Calculated properties

[r2SCAN] tetragonal RuAl2 (I4/mmm), -0.5% axial strain in the [001] direction: unit-cell parameter a = 3.126 Å, c-axis lattice parameter = 8.396 Å, mass per unit volume = 6.277 g/cm³, mean nearest-neighbor separation = 2.585 Å, minimum distance from Al to its nearest neighbors = 2.585 Å, longest Al–neighbour distance in the first coordination sphere = 3.126 Å [experiment: unstrained RuAl2 (Fddd): density = 6.206 g/cm³ (X-ray)]
[PBEsol+DMFT] hcp iron (P63/mmc), strained +2.4% in shear between [11-20] and [1-100]: largest long-lived d-shell local moment in the paramagnetic state = 0.314 Bohr magnetons, highest instantaneous on-site magnetic moment of the d electrons = 1.855 Bohr magnetons, quasiparticle mass renormalization = 1.544
[rev-vdW-DF2] monoclinic Sc2Bi2Sb2Se9 (Cm): calculated band gap = 0.75 eV
[r2SCAN] orthorhombic SrPd2B2 (Fddd): mass per unit volume = 6.673 g/cm³, mean nearest-neighbor separation = 2.304 Å, unit-cell parameter a = 6.277 Å, lattice constant b = 10.03 Å, c-axis lattice parameter = 10.19 Å, average distance from the Pd site to its 4 nearest neighbors = 2.155 Å
[r2SCAN] orthorhombic ordered Sn0.4Ge0.6Se (Immm), -1.5% equibiaxial strain in (001): unit-cell parameter a = 4.011 Å, lattice constant b = 5.710 Å, c-axis lattice parameter = 20.71 Å, mass per unit volume = 5.952 g/cm³, mean nearest-neighbor separation = 2.822 Å, minimum distance from Ge to its nearest neighbors = 2.804 Å
[PBEsol] InSbF6 (C2/m) (remark: doubtful): reciprocal of the direction-averaged inverse hole effective mass = 1.203 m_e
[PET-OMAD-S (machine-learned potential)] orthorhombic calcium zirconium oxide (Pnma): average volume per atom = 12.7 A^3/atom [experiment: volume = 12.87 Å³/atom (diffraction)]
[v2-sregTM] CF-type monocalcium aluminate, +3% equibiaxial strain in (001): calculated band gap = 5.19 eV
[PBEsol] alpha-zinc phosphide, -2.4% axial strain in the [001] direction: average volume per atom = 17.8 A^3/atom [experiment: unstrained Zn3P2 (P42/nmc): volume = 18.59 Å³/atom (diffraction)]
[r2SCAN] tetragonal Mg4RuCu3 (P4/mmm): calculated band gap = 0.00 eV
[PBEsol] tetragonal LiAgMoO4 (I-4): calculated direct band gap = 2.986 eV
[PBEsol] hexagonal Pd2AsTe (P-6m2): elastic modulus C13 = 102.0 GPa, elastic modulus C33 = 180.8 GPa, elastic modulus C44 = 23.11 GPa, Poisson's ratio (Voigt–Reuss–Hill average) = 0.417, speed of sound (longitudinal, polycrystalline) = 4.178 km s⁻¹, transverse acoustic velocity v_T in polycrystalline form = 1.579 km s⁻¹
[BLYP] monoclinic Sr2FeNbO6 (strontium iron niobate) (C2/m) (remark: not the ground state): formation energy = -2.86 eV atom⁻¹
[HSE06] monoclinic ordered Ta1.5Nb0.5O5 (Cm), -1.6% equibiaxial strain in (001): longest O–neighbour distance in the first coordination sphere = 2.219 Å, lattice strain Δd/d_0 of the (001) planes = 1.054 %
[MACE-MPA-0 (machine-learned potential)] Nb10Cr (C2/m): formation energy = 0.02 eV atom⁻¹
[AM05] orthorhombic WRuIr2O8 (Cmm2), +3% axial strain in the [100] direction: calculated band gap = 0.00 eV
[MS-B86bl] rhombohedral MgLa2VO6 (R-3): highest spin magnetic moment among all atomic sites = 0.939 Bohr magnetons
[r2SCAN+D3(BJ)] monoclinic CH3Cl (P21/c), at a pressure of 4 GPa: frequency of the lowest Γ-point optical mode (negative values denote imaginary frequencies) = 63.88 cm⁻¹
[rSCAN] rhombohedral CdGeO3 (cadmium metagermanate) (R-3c): electron effective mass m* = 0.21 m_e
[HSE06] MgTiBr6 (R-3) (remark: without LO-TO splitting): top zone-centre optical mode = 268 cm⁻¹
[r2SCAN] In2Al6As7Sb (P3m1): average volume per atom = 24.9 A^3/atom
[LDA] orthorhombic FePd (iron palladium) (Pmma): average volume per atom = 12.7 A^3/atom
[r2SCAN] tetragonal Sr2CuFeO3Se (P4/nmm) (remark: doubtful: it includes the strain energy of another functional's geometry): formation energy = -2.06 eV atom⁻¹
[revTPSS] tetragonal PdCu2Al3 (P4/mmm), +1.6% equibiaxial strain in (001): DOS near E_F (about ±0.2 eV) = 0.257 states/eV per atom
[r2SCAN+rVV10] monoclinic Mg2MnIBr5 (Cm), AFM stacking of FM (001) layers: highest spin magnetic moment among all atomic sites = 4.593 Bohr magnetons, E − E_FM (FM-initialized reference) = -0.96 meV per Mn atom
[r2SCAN] hexagonal Mn3Ge (P63/mmc), at a pressure of 12 GPa (remark: doubtful): average volume per atom = 11.4 A^3/atom
[PBEsol+SOC] tetragonal TaV5Rh2 (P-4m2), +1% equibiaxial strain in (001): calculated band gap = 0.00 eV
[PBEsol] Rb3TaSeTe3 (R3m): formation energy = -0.81 eV atom⁻¹
[r2SCAN] tetragonal MnCo2Mg3 (P4/mmm), lattice fixed to that of MnCo2Tl3: mean nearest-neighbor separation = 2.732 Å, mean first-shell distance ⟨R⟩ for the Mg site = 2.980 Å
[TPSS] rhombohedral BaBiSeS (R3m) (remark: doubtful: it includes the strain energy of another functional's geometry): formation energy = -1.10 eV atom⁻¹
[PBEsol] vanadium aluminum carbide MAX phase (P63/mmc), -0.8% equibiaxial strain in (11-20): DOS near E_F (about ±0.2 eV) = 0.545 states/eV per atom, strain-induced change in total energy = 1.981 meV per atom, mean in-plane stress (negative in compression) = -3.299 GPa
[MACE-MPA-0+D3(BJ) (machine-learned potential)] tetragonal ordered Sr0.5Ca0.5TiN2 (P4mm): average volume per atom = 13.8 A^3/atom